First-principles data

* ordered Hf₀.₅Zr₀.₂₅Ti₀.₂₅O₂ [Pm], +1.5% biaxial strain in the (010) plane: GGA-PBEsol (remark: doubtful) conduction-band effective mass 3.64 m_e
* α-Bi₂SeO₅, -1.5% biaxial strain in the (100) plane: r²SCAN+D3(BJ) a 11.48 Å, b 16.03 Å, c 5.400 Å, density 7.709 g/cm^3, average nearest-neighbor distance 1.931 Å, minimum first-shell coordination distance d_min of O 1.704 Å; vs experimental value: Bi2SeO5 (Aem2): a = 11.425, b = 16.244, c = 5.487 Å (293 K, diffraction, on the paper's own axes)
* TiGeSi₂O₈ [P3m1], at 10 GPa: GGA-PBEsol directional harmonic mean hole mass ⟨1/m_h*⟩⁻¹ 1.803 m_e
* MoTaB₄ [Pmmm]: r²SCAN average DOS within approximately ±0.2 eV of the Fermi level 0.368 states/eV per atom
* Au4Al5Zn3 [P-42m]: PET-OMat-S (machine-learned potential) B_0 87 GPa
* Al2AsSb [R3m], +2% biaxial strain in the (11-20) plane: TPSS volume per atom 27.3 Å³ per atom
* WSeTe, freestanding sheet: HSE (remark: doubtful) CBM depth below vacuum 3.68 eV
* ScMnNi2P2 [Pmn21], +1% biaxial strain in the (001) plane: GGA-PBEsol longest Sc–X distance (X = first-shell neighbor) 2.845 Å, lattice strain perpendicular to the (001) planes -0.661 %
* VTi₂ZrC₄ [Pmmm], -1.2% biaxial strain in the (001) plane: GGA-PBE volume per atom 10.4 Å³ per atom
* As [Im-3m]: LDA calculated E_gap 0.00 eV; vs experimental value: As (amorphous): band gap 1.18 eV (300 K)
* ordered Hf₀.₅Zr₀.₅NbN₂ [Pmm2], -1% biaxial strain in the (001) plane: r²SCAN average DOS within approximately ±0.2 eV of the Fermi level 0.413 states/eV per atom, E_strain 4.646 meV per atom, avg. in-plane stress (+ = tension) -6.575 GPa
* ZnCdMgO₃ [P3m1], -0.5% biaxial strain in the (0001) plane: GGA-PBEsol (remark: without LO-TO splitting) maximum zone-center phonon frequency (no LO-TO splitting) 614 cm-1